DFT results

C₄H₄N₆S₂ in C2/c, no. 15 by r²SCAN+D3(BJ) => a 13.84 angstrom, lattice parameter b 6.321 angstrom, c 9.887 angstrom, density ρ 1.822 g/cm^3, average nearest-neighbor distance ⟨dNN⟩ 1.247 angstrom, conventional-cell β 122.4 degrees [experiment: a = 14.052, b = 6.404, c = 9.928 Å (single crystal, 293 K, single-crystal X-ray diffraction, on the paper's own axes)]
BeCdSnO4 in I-4 by DFT (PBEsol) => V/N 13.4 Å3/atom
LuMn₄Cu₃O₁₂ in Im-3, no. 204 by hybrid DFT (HSE06) (remark: doubtful) => computed Eg 0.00 eV
ilmenite LiNbO₃ by mBEEF (remark: doubtful) => average electron effective mass 2.21 mₑ